At the PBEsol level, HfTe5 in Cmcm shows a calculated band gap of 0.00 eV. Experimentally, it has a band gap of 0.01 eV (single crystal, 4.2 K, magneto-infrared Landau level spectroscopy).

At the PBE+rVV10L level, tetragonal SrCaHfRuO6 in No. 82 shows a calculated band gap of 0.00 eV.

According to LDA, a 2D sheet of monoclinic WMoS2Te2 in No. 8 (1 layer) has a calculated band gap of 1.10 eV.

According to HSE06, the (010) surface of monoclinic ordered Ta0.5Nb0.5P in No. 8 (5.0 Å film) has a calculated band gap of 0.00 eV.

According to HSE03, the (11-20) surface of Y2ScAlO6 in P-6m2 (7.0 Å film) has a calculated band gap of 4.33 eV.

At the HSE06@PBE level, tetragonal BaSrHfZrO6 in No. 82 shows a calculated band gap of 5.46 eV.

At the LDA level, the (100) surface of InGa2Sb3 in I-4m2 (8.8 Å film) shows a calculated band gap of 0.51 eV.

At the HSE06 level, cubic ordered Sn0.625Si0.375 in No. 215 shows a calculated band gap of 0.24 eV.

At the HSE06 level, the (11-20) surface of rhombohedral silver bismuth sulfide in No. 166 (8.3 Å film) shows a calculated band gap of 2.48 eV. Measurements on bulk AgBiS2 (alloy, Fm-3m) find a band gap of 0.79 eV (photothermal deflection spectroscopy).

At the PBEsol level, the (10-10) surface of trigonal Sn3PtTe8 in No. 164 (7.4 Å film) shows a calculated band gap of 0.00 eV.

At the PBEsol level, cubic barium chloride shows a calculated band gap of 5.31 eV.

At the HSE03 level, the (11-20) surface of trigonal Al2GaNP2 in No. 156 (7.3 Å film) shows a calculated band gap of 2.09 eV.